N12-SX gives the Rb2TeSe2(110) surface (Cmc21, #36) (t_film = 12.7 Å) a computed bandgap of 2.01 eV.
HSE06 gives LuBiO4 (I41/a) a computed bandgap of 2.48 eV.
r2SCAN gives the AuAg2In(100) surface (I-4m2, #119) (t_film = 6.3 Å) a computed bandgap of 0.00 eV.
HISS predicts that the (001) surface plane of GdCrO3 (gadolinium chromite) (Pnma, #62) (t_film = 10.5 Å) (remark: not the ground state) has a computed bandgap of 4.36 eV. Experiment gives bulk GdCrO3 (Pnma) a band gap of 3.21 eV (powder, UV-Vis diffuse reflectance).